Compound	Space group	Method	Result	measured
triclinic Hg2Tl6Te3	P-1	r²SCAN+rVV10	intensity reflection coefficient at 450 nm 58 %; intensity reflection coefficient at 550 nm 55 %; intensity reflection coefficient at 633 nm 55 %; intensity reflection coefficient at 650 nm 55 %	-
monoclinic KBiSn2Br8	P2/m	r²SCAN+rVV10	E_hull 55 meV per atom; energy of cohesion 2.83 eV per atom; density 4.38 g/cm^3; formation energy with SOC -0.943 eV per atom	-
monoclinic C8H8CdN6S2	P2_1/c	r²SCAN+rVV10	nearest-neighbour bond length d(N–H) 1.02 angstrom; nearest-neighbour bond length d(C–H) 1.08 angstrom; nearest-neighbour bond length d(C–N) 1.17 angstrom; nearest-neighbour bond length d(C–S) 1.63 angstrom; nearest-neighbour bond length d(Cd–N) 2.28 angstrom	-
monoclinic Y3SnTe2	C2/c	r²SCAN+rVV10	intensity reflection coefficient at 450 nm 35 %; intensity reflection coefficient at 550 nm 37 %; intensity reflection coefficient at 633 nm 36 %; intensity reflection coefficient at 650 nm 35 %	-
rhombohedral WB2	R-3m	r2SCAN	shear modulus G 257 GPa; E 610 GPa; Poisson's ratio ν 0.18; density 11.9 g/cm^3; bulk modulus −V(∂P/∂V) 317 GPa; elastic anisotropy index Aᵁ 0.62	WB2 (P63/mmc): bulk modulus 349 GPa (powder, ultrasonic); WB2 (phase not stated): density 13 g/cm³
Ni3S4	C2/m	r2SCAN	N(EF) 0.49 per eV per atom	-
cubic CaIrAs	P2_13	r2SCAN	N(EF) 0.20 per eV per atom	-
trigonal MgSiF6	P-31c	r2SCAN	conduction-band effective mass 0.56 m0	-
monoclinic La2NiRu	P2_1/m	r2SCAN	average volume per atom 23.1 Å³ per atom	-
orthorhombic Sr2Pb2CuFeO6	Pmc2_1	HSE06	theoretical bandgap 2.15 eV	-
tetragonal Hf2Co	I4/mcm	r2SCAN	DOS at EF with SOC 0.69 per eV per atom; atomization energy per atom with SOC 5.78 eV per atom	-
orthorhombic BaGeSe2	Pmc2_1	r²SCAN+rVV10	energy spacing of the two uppermost valence bands 0.00 eV	-